Computed values

r²SCAN predicts that NaSn$_2$ in I4/mmm, #139 (on the lattice of NaIn2) has a theoretical bandgap of 0.00 eV.
LDA predicts that TiTaN2 in P-6m2 (at 2 GPa) has a ΔV/V of -0.577 %.
PBE predicts that a sheet of WO2 has a theoretical minimum vertical band gap of 1.991 eV.
PBE+D3(BJ) gives Hf2TaS3Se3 in P3m1 (-3.6% biaxial strain in the (0001) plane, other dimensions held) a DOS near E$_F$ (about ±0.2 eV) of 0.309 states/eV per atom, an energy relative to the unstrained structure of 31.33 meV/atom and a ⟨σ$_∥$⟩ (tension positive) of -6.472 GPa.
PBEsol predicts that K$_2$Br$_3$ in R-3c, #167 (at 6 GPa) (remark: doubtful) has a DOS near E$_F$ (about ±0.2 eV) of 0.479 states/eV per atom.
PBE gives Ge3Sc2Se3Te3 in C2/m (at 1.5 GPa) a theoretical bandgap of 0.20 eV.
PBE gives Hf$_2$GeSn in P3m1, #156 a mean atomic volume of 26.0 Å³/atom.
PBE predicts that boron phosphide in R-3m, #166 has a mean atomic volume of 11.8 Å³/atom. When BP (F-43m) is measured, the volume is 11.77 Å³/atom (diffraction).
HSE06 gives a sheet of GeS (on the lattice of GeSe) a theoretical bandgap of 2.41 eV.
optB88-vdW gives Au$_7$Ag$_3$Sn$_2$Bi$_3$ in P3m1, #156 (at 6 GPa) a DOS near E$_F$ (about ±0.4 eV) of 0.335 states/eV per atom.
PBE predicts that Cd$_3$Zn$_3$C$_2$Se$_2$ in Cmm2, #35 (remark: doubtful) has a DOS near E$_F$ (about ±0.2 eV) of 0.037 states/eV per atom.
PBE+SOC gives δ-tungsten mononitride in P-6m2, #187 a DOS near E$_F$ (about ±0.2 eV) of 0.552 states/eV per atom and an average Fermi velocity of 6.359 10⁵ m/s.
LDA gives Sn$_3$GeSi$_2$N$_8$ in Imm2, #44 a conduction-band effective mass of 0.19 m_0.
PBE predicts that CaFeOS in Cmc2$_1$, #36 (at 8 GPa) has a largest on-site spin moment of 2.775 Bohr magnetons.
PET-MAD-S 1.6 (machine-learned potential) gives Ta$_5$NbN$_6$ in Cm, #8 a compression modulus of 273 GPa.
PBE gives BaS2 in C2/c a smallest first-neighbour distance of barium of 3.173 Å and a maximum distance from Ba to its first-shell neighbors of 3.279 Å.